Calculated properties

Calculations on PdBi (P63/mmc) with r2SCAN+rVV10 yield a volume of 22 Å³ per atom. Experiment gives it a volume of 22.04 Å³/atom (diffraction).
Calculations on Cd2Ga3As3Se2 (Imm2) with r2SCAN+rVV10 yield a theoretical least direct gap of 0.81 eV.
Calculations on YBiV2O8 (I-4m2) with r²SCAN yield a theoretical band gap of 3.1 eV. Experimentally, Bi0.5Y0.5VO4 (alloy, I41/amd) has a band gap of 2.7 eV (diffuse reflectance onset).
Calculations on GaAlP12N22 (Pm) with r2SCAN+rVV10 yield a shear modulus of 134 GPa and a Young's modulus of 322 GPa.